Benchmark for perovskite SrFeO3

Lattice constant a
- calculated, DFT-PBEsol: 3.795 Å
- calculated, DFT-r2SCAN: 3.828 Å
- calculated, DFT-PBE: 3.852 Å
- experiment: 3.869 Å (perovskite type)
- experiment: 3.868 Å (cubic perovskite, powder, synchrotron XRD)
- experiment: 3.85 Å (perovskite)
- experiment: 3.87 Å (perovskite)

Density
- calculated, r2SCAN+U: 5.57 g/cm³
- calculated, DFT-PBEsol: 5.816 g/cm³
- calculated, DFT-PBE: 5.61 g/cm³
- calculated, DFT-HSE06: 5.64 g/cm³
- calculated, DFT-r2SCAN: 5.66 g/cm³
- calculated, r2SCAN+rVV10: 5.72 g/cm³
- calculated, r2SCANh: 5.68 g/cm³
- experiment: 5.488 g/cm³ (perovskite, from unit-cell volume)

Bulk modulus
- calculated, DFT-PBE: 149.1 GPa
- calculated, HISS: 176.7 GPa
- calculated, SevenNet-0 (machine-learned potential): 116.3 GPa
- calculated, DFT-PBEsol: 168.8 GPa
- calculated, DFT-HSE06: 167.8 GPa
- calculated, r2SCAN+U: 165 GPa
- calculated, PET-OMat-S (machine-learned potential): 127.7 GPa
- calculated, DFT-r2SCAN: 156 GPa
- calculated, r2SCAN+rVV10: 161 GPa
- experiment: 146 GPa

Resistivity at 300 K
- calculated, DFT-PBEsol: 21 μΩ cm
- experiment: 1000 μΩ cm (cubic perovskite, 298 K)
- experiment: 2000 μΩ cm (300 K)

Highest zone-center phonon (calculated without LO-TO splitting)
- calculated, SOGGA: 545.8 cm⁻¹
- calculated, DFT-r2SCAN: 535.9 cm⁻¹
- calculated, DFT-HSE06: 534.4 cm⁻¹
- calculated, HISS: 553.3 cm⁻¹
- calculated, PET-OMat-S (machine-learned potential): 522.1 cm⁻¹
- calculated, vdW-DF: 486.6 cm⁻¹
- calculated, SevenNet-0 (machine-learned potential): 462.2 cm⁻¹
- calculated, MACE-MPA-0 (machine-learned potential): 409.8 cm⁻¹
- calculated, HSE12: 547.7 cm⁻¹
- calculated, DFT-PBEsol: 538.4 cm⁻¹
- calculated, rVV10+U: 511.9 cm⁻¹
- experiment: 559 cm⁻¹ (cubic perovskite, 300 K, far-infrared ellipsometry)

Net moment
- calculated, rVV10+U: 0.803 μB/atom
- calculated, M06-SX: 0.8 μB/atom
- calculated, r2SCAN+U: 0.8 μB/atom
- calculated, HSE12: 0.8 μB/atom
- calculated, DFT (LDA): 0.663 μB/atom
- calculated, r2SCAN-L: 0.706 μB/atom
- calculated, vdW-DF-C09: 0.691 μB/atom
- calculated, PBE+U: 0.808 μB/atom
- calculated, r2SCANh: 0.8 μB/atom
- calculated, MS2: 0.697 μB/atom
- calculated, DFT-PBE: 0.696 μB/atom
- calculated, DFT-PBEsol: 0.677 μB/atom
- calculated, DFT-HSE06: 0.8 μB/atom
- calculated, LDA (VWN): 0.671 μB/atom
- experiment: 0.7 μB (saturation moment per atom, in a saturating field, 4 K, pulsed-field magnetization along [111])